DFT results

## tetragonal sodium thiophosphate in P4̄2₁c
hybrid DFT (HSE06) results
computed energy band gap: 3.44 eV
experiment: band gap = 4.05 eV (powder, UV-vis diffuse reflectance)

## Li3AuS2 in Ibam
DD-r2SCANH with spin-orbit coupling results
computed energy band gap: 3.25 eV

## BaV2H5O in I41md
DFT (r2SCAN) results
computed energy band gap: 0.16 eV

## KHSO₄ (potassium acid sulfate) in P2₁, start: r²SCAN
GW (G₀W₀@r2SCAN) results
computed energy band gap: 9.62 eV